First-principles data

Within r2SCAN+U, MnVO4 in C2/c, monoclinic is found to have an enthalpy of formation of -2.21 eV/atom.
ordered BeSnAs1.5P0.5 in C2, monoclinic was studied in PBEsol, with HSE06's band energies, where its electron transport lifetime τtr equals 63 fs, its electron mobility along the highest-mobility axis (full matrix elements) equals 450 cm²/(V s), its n-type Seebeck coefficient magnitude predicted by that model for 10¹⁸ carriers/cm³ equals 400 uV/K, its HSE06 electron DOS effective mass equals 0.70 m₀, its hole transport lifetime τtr equals 150 fs and its μp along the axis of maximum hole mobility, from full matrix elements equals 1200 cm²/(V s).
ZrV2H4 in I41/a, tetragonal was studied in r²SCAN, where its enthalpy of formation equals -0.38 eV/atom.
Within BSE on r2SCAN, CdGe2O5 in P-1, triclinic (element: O, site: O3) is found to have an E_CBM − E_peak for the first O K-edge XANES peak (BSE) of -1.5 eV and an oxygen K-edge XANES linear dichroic signal of 2.57 Mb.
Within rev-vdW-DF2, LiN2 in P63/mmc, hexagonal is found to have an enthalpy of formation of -0.35 eV/atom.
tetradymite-type Sb2Te2Se was studied in r2SCAN with independent particles and G0W0's gap, where its maximum theoretical power conversion efficiency (PCE) of a solar absorber layer 100 nm thick equals 6.5 %.
As measured, PuSb (Fm-3m) has an ordered moment of 0.75 μB (single crystal, for Pu, neutron diffraction) and a net moment of 0.335 μB/atom (by magnetisation measurements). Within r²SCAN, PuSb in P4/mmm (remark: the magnetic order is undecided) is found to have a maximum local magnetic moment of 5.42 μB, a magnetization of 0.00 T and a spin polarization ratio at the Fermi energy (absolute value) of 0.00 %.
Within HSE06, CuCdAlTe3 in C2221, orthorhombic (remark: with a line 90% as strong at 324 cm⁻¹) is found to have a frequency ω of the mode with the highest IR intensity at the HSE06 level of 288 cm-1.
antiperovskite Er3TlC was studied in Meep, on r2SCAN, where its WGP extinction ratio at 365 nm equals 30.6 dB and its 365 nm transmittance as a wire-grid polarizer equals 66 %.
tetragonal double perovskite Sr2GaSbO6(001) was studied in r2SCAN+rVV10, where its surface energy σ equals 1.53 J/m².
Within r²SCAN, ZrMnFe in Amm2, orthorhombic is found to have a volume of 15.6 Å3/atom.
Mo3S3Br in R-3 was studied in r²SCAN, where its total magnetic moment per atom equals 0.00 μB per atom.
Within r²SCAN, Hf2TiO6(310) in Pbcn, orthorhombic is found to have a surface energy σ of 1.47 J/m².
Within r2SCAN, Reuss's bound at 300 K, RuIr2 in P-3m1, trigonal is found to have a r2SCAN-calculated K_Reuss at 300 K of 352.1 GPa.
SmAgAs2 in Pnma, orthorhombic was studied in anisotropic Eliashberg theory in r2SCAN, where its Tc (anisotropic Eliashberg, r2SCAN, any SOC correction included) equals 0.4 K.
Within PBEsol, Hf2Pd3P3(201) in Pnma, orthorhombic is found to have a surface energy σ of 1.51 J/m².
ScCoRu in Imma, orthorhombic was studied in r²SCAN, where its √⟨v_F²⟩ equals 4.16 10⁵ m/s, its plasma frequency ωp along a equals 2.98 eV, its ωp,b equals 4.28 eV and its plasma frequency along the c axis equals 3.94 eV.
Al(SO4)F in P-1, triclinic was studied in r2SCAN+rVV10, where its total magnetic moment per atom equals 0.00 μB per atom.
Within r²SCAN, FeNi7 in P4/mmm is found to have a total magnetic moment per atom of 0.99 μB per atom.
Experiment gives CdZn4S5 (alloy, F-43m) a band gap of 3.25 eV (film, 190 nm, optical absorption). Within HSE06, CdZn4S5 in I-4 is found to have a computed E_gap of 3.04 eV.
In the lab, CrSi (P213) shows a formation enthalpy of -53.3 kJ/mol (298 K, Knudsen effusion mass spectrometry). B20 chromium monosilicide was studied in r²SCAN, where its enthalpy of formation equals -0.17 eV/atom.
Within r2SCAN+rVV10, Ta3VS6 in P6322 is found to have a volume of 17.4 Å3/atom.
PtIn6Ga2O8 in Fm-3m, cubic was studied in r²SCAN, where its r2SCAN high-frequency relative permittivity equals 6.63.
Within r2SCAN+D4, antimony arsenide in R3m, rhombohedral is found to have a modulus of rigidity (G) of 29 GPa and a tensile modulus of 71 GPa.